[r²SCANh] Ca2CuO3 (Immm, orthorhombic): band gap calculated with the r2SCANh hybrid functional = 2.65 eV, r²SCANh direct–fundamental gap difference = 0.22 eV; vs experiment: band gap 1.7 eV (electron spectroscopy)